{"compound": "Fe2PdNi2", "space_group": "P4/mbm", "system": "(100)-oriented surface, 6.7 Å film", "method": "GGA-PBEsol", "density of states within about 0.2 eV of the Fermi level [states/eV per atom]": 0.953, "spin polarisation near the Fermi level [%]": -69.45, "largest spin moment on one atom [μB]": 2.980}
{"compound": "TaMo8", "space_group": "I4/mmm", "system": "W_Mo (next to 6 Mo and 2 Ta), 1 in 24", "method": "r2SCAN meta-GGA", "substitution energy [eV]": 0.04}
{"compound": "FeZn3", "space_group": "I4/mmm", "method": "PBEsol+DMFT", "largest lasting moment of a d shell in the paramagnet [μB]": 1.217, "largest instantaneous moment of a d shell [μB]": 1.920, "mass enhancement of the quasiparticles": 3.839}
{"compound": "TiWRu3Co3", "space_group": "P-4m2", "system": "Ru_Ti (q = 0), 32-atom cell", "method": "r2SCAN meta-GGA", "density of states within about 0.4 eV of the Fermi level [states/eV per atom]": 0.974}
{"compound": "Ca4Ga2Al", "space_group": "R-3m", "system": "neutral Ga interstitial, 28-atom cell, from the pure elements", "method": "r2SCAN meta-GGA", "formation energy [eV]": -0.89}
{"compound": "Au3Al3SeS5", "space_group": "Cm", "method": "PBEsol+D3(BJ)", "volume [Å³ per atom]": 19.0}
{"compound": "CuSiO3", "space_group": "Pmma", "method": "HSE06 hybrid DFT", "remark": "not the ground state; doubtful", "theoretical widest gap near the Fermi level [eV]": 3.804, "lab value": "CuSiO3 (dehydrated dioptase, R-3): band gap 3.52 eV (powder, 300 K, UV-VIS reflectance)"}
{"compound": "ScRhAu2", "space_group": "I4/mmm", "system": "(100)-oriented surface, 9.7 Å film", "method": "HSE12", "density of states within about 0.2 eV of the Fermi level [states/eV per atom]": 0.301}
{"compound": "Sc3O", "space_group": "P6_322", "system": "V_Sc (q = 0), 24-atom cell, O-rich", "method": "MACE-MPA-0 (machine-learned potential)", "formation energy [eV]": -0.21}
{"compound": "Ti6CoS2", "space_group": "P-62m", "method": "MACE-MPA-0 (machine-learned potential)", "formation energy [eV per atom]": -0.79}
{"compound": "Co2Pt2NiAl", "system": "(110)-oriented film, about 8 Å thick, with Ti for the outermost Al", "method": "r2SCAN meta-GGA", "remark": "doubtful", "work function [eV]": 4.61}
{"compound": "Cd3ZnSe2Te2", "space_group": "Pm", "system": "S_Se (next to 3 Cd and 1 Zn), 1 in 8", "method": "GGA-PBEsol", "substitution energy [eV]": -0.09}
{"compound": "FeGa3", "space_group": "P4_2/mnm", "system": "Au_Ga (2-fold site), 4.17% Au", "method": "GGA-PBEsol", "remark": "doubtful: the moment doesn't fit the electron count, so bands are partly filled on this k-mesh", "theoretical gap between filled and empty levels [eV]": 0.000}
{"compound": "ScAu4Zn2Al", "space_group": "R-3m", "system": "neutral Au-on-Sc antisite, 32-atom cell", "method": "SOGGA", "density of states within about 0.4 eV of the Fermi level [states/eV per atom]": 0.348}
{"compound": "Ba2AuP", "space_group": "Fm-3m", "system": "(110)-oriented surface, 8.3 Å film", "method": "HSE03", "theoretical smallest direct gap [eV]": 0.641}
{"compound": "Au2Zn3Sn2", "space_group": "P6_3/mmc", "method": "vdW-DF-C09", "density of states within about 0.4 eV of the Fermi level [states/eV per atom]": 0.320}